InLu₃S₆ in No. 146, in the unit cell of Y₃InS₆ by r²SCANh -> theoretical band gap 2.76 eV
SnZrO₄ in No. 14 by DSH -> theoretical band gap 5.33 eV
Al₂PdPt in No. 225 by DFT (LDA) -> theoretical band gap 0.00 eV
Mn₂SrBa₂O₈ in No. 166, biaxially strained by +1.5% in the (0001) plane, cell otherwise fixed by r²SCAN+rVV10 -> theoretical band gap 1.70 eV
Sc₂SiTe in No. 166, biaxially strained by +2% in the (101̄0) plane by v2-sregTM -> theoretical band gap 0.00 eV
PdNa₂C₂ in No. 164, [0001] axis strained uniaxially by -2.4% by hybrid DFT (HSE06) -> theoretical band gap 1.50 eV [experiment: unstrained PdNa2C2 (P-3m1): smallest direct gap 2.09 eV (powder, diffuse reflectance)]
MgB2Se2S2 in Cm by hybrid DFT (HSE06) -> theoretical band gap 2.62 eV
RhSbSe in No. 198 by HISS -> theoretical band gap 1.50 eV
AlVTi₂C₂ in No. 156 by hybrid DFT (HSE06) -> theoretical band gap 0.00 eV
Nb4InC2Te in P-6m2 by hybrid DFT (HSE06) -> theoretical band gap 0.00 eV
TiSn₂SiO₆ in No. 146 by LAK -> theoretical band gap 1.65 eV
AlGa₃NAs₃ in No. 25 by PBEsol0 -> theoretical band gap 1.50 eV
TaFeIrAl in F-43m by DFT (LDA) -> theoretical band gap 0.00 eV
SnGeSeTe in No. 11, [010] axis strained by +2%, remaining dimensions unchanged by hybrid DFT (HSE06) (remark: doubtful: the step to a band edge, which was taken from another method's bands, may not hold here) -> theoretical band gap 0.85 eV
BaP2 in I41/amd by hybrid DFT (HSE06) -> theoretical band gap 0.00 eV
W₂Ti in No. 67 by hybrid DFT (HSE06) -> theoretical band gap 0.00 eV